trigonal Au3InBi in P3m1, ε_biax = +1% in the (0001) plane
functional: r2SCAN meta-GGA
lattice parameter a: 4.699 Å
c-axis length: 6.113 Å
mass per unit volume: 12.99 g/cm^3
avg. NN distance r_NN: 2.818 Å
d_min(Au–first shell): 2.776 Å
maximum first-shell bond length around gold: 3.627 Å

tetragonal ordered Sn0.5Ge0.5Se2 in P-42c
functional: MACE-MPA-0 (machine-learned potential)
compression modulus: 18 GPa

trigonal Ti3S3Se2Te in P3m1, constrained to the Mo3S3Se2Te lattice
functional: rev-vdW-DF2
avg. NN distance r_NN: 2.490 Å
average distance from the Ti site to its 6 nearest neighbors: 2.517 Å

tetragonal Y2Sc2O in P4/mmm, at 8 GPa
functional: WC
D(E) averaged from about 0.2 eV below to about 0.2 eV above E_F: 0.973 states/eV per atom

Heusler MnCo2Si in Fm-3m, ε_biax = +1.2% in the (001) plane
functional: HSE06 hybrid DFT
magnetization M: 1.26 μ_B/atom
expt.: unstrained MnCo2Si (L2_1 full Heusler, Fm-3m): saturation moment per atom 1.268 μB (4 K, neutron diffraction)

Mn6FeGaC2 in Fm-3m
functional: MACE-MPA-0 (machine-learned potential)
Voigt–Reuss–Hill shear modulus: 79.55 GPa
Young's modulus (Voigt–Reuss–Hill average): 198.3 GPa
elastic stiffness coefficient c11: 256.2 GPa
elastic stiffness coefficient c12: 67.40 GPa
elastic stiffness coefficient c44: 70.95 GPa
isotropic Poisson ratio (VRH): 0.246

monoclinic Co2Cu3NiAl6 in Pm, +1.5% [001] uniaxial strain
functional: r2SCAN meta-GGA
lattice parameter a: 6.524 Å
unit-cell edge length b: 2.829 Å
c-axis length: 8.354 Å
mass per unit volume: 6.004 g/cm^3
avg. NN distance r_NN: 2.473 Å
d_min(Co–first shell): 2.428 Å

orthorhombic SnBrI in Pnma, ε_biax = +1% in the (001) plane
functional: r2SCAN+rVV10
theoretical electronic band gap: 2.59 eV

Fe4CoPdMn2 in I4/mmm
functional: PBEsol+DMFT
largest long-lived d-shell local moment in the paramagnetic state: 1.108 Bohr magnetons
maximum short-time (τ = 0) d-shell moment: 2.224 Bohr magnetons
quasiparticle mass renormalization: 2.383

monoclinic ordered InI0.5Br0.5 in C2/m
functional: PET-OMAD-S+D3(BJ) (machine-learned potential)
lowest optical-branch frequency at the BZ center (negative for an imaginary mode): 18.77 1/cm

BaTi2O5 in C2/m, at 12 GPa
functional: MACE-MPA-0 (machine-learned potential)
cell volume per atom: 12.1 Å³/atom
expt.: BaTi2O5 (C2/m) at ambient pressure: volume 12.68 Å³/atom (diffraction)

tetragonal Sr3Au2Fe2O5Se2 in I4/mmm
functional: TASK
D(E) averaged from about 0.4 eV below to about 0.4 eV above E_F: 0.162 states/eV per atom
spin polarization P close to the Fermi level: -70.91 %
largest atomic spin magnetic moment: 4.155 Bohr magnetons

monoclinic SnSi4O9 in C2
functional: DFT (PBEsol)
remark: doubtful
effective mass of electrons: 1.54 m_e

BaCuO6I in P-31c
functional: DFT (PBEsol)
configurational energy (P312 ordering taken as zero): -0.289 meV per atom

LaZrNO2 in Pmma
functional: LAK
theoretical min. direct gap: 1.849 eV
expt.: LaZrNO2 (Pnma): band gap 2.8 eV

ThTeF2 in Pmmn
functional: SevenNet-0 (machine-learned potential)
cell volume per atom: 19.8 Å³/atom

monoclinic gadolinium dicarbide in C2/c
functional: r2SCAN meta-GGA
cell volume per atom: 14.6 Å³/atom

rhombohedral SrPbCl6 in R-3m
functional: r2SCAN+D3(BJ)
mass per unit volume: 3.076 g/cm^3
avg. NN distance r_NN: 2.600 Å
c-axis length: 7.488 Å
average distance from the Pb site to its 6 nearest neighbors: 2.546 Å

cubic K2PdH6 in Fm-3m
functional: PET-MAD-S 1.6 (machine-learned potential)
cell volume per atom: 14.7 Å³/atom

triclinic C34H54Te2 in P-1
functional: HISS
theoretical min. direct gap: 3.214 eV
m_h* (harmonic average over directions): 1.655 m_e

IrNiSi in P4/nmm
functional: rMS-RPBEl
cell volume per atom: 12.2 Å³/atom

cubic CuNi3S4 in P-43m
functional: PET-OMat-S (machine-learned potential)
lowest optical-branch frequency at the BZ center (negative for an imaginary mode): 100.4 1/cm

rhombohedral lutetium oxyfluoride in R-3m, constrained to the TbOF lattice
functional: DFT (PBEsol)
remark: doubtful
m_h* (harmonic average over directions): 3.841 m_e

tetragonal Sr2RhCoSi2 in P-4m2, ε_biax = +1.2% in the (001) plane
functional: DFT-LDA
D(E) averaged from about 0.2 eV below to about 0.2 eV above E_F: 0.559 states/eV per atom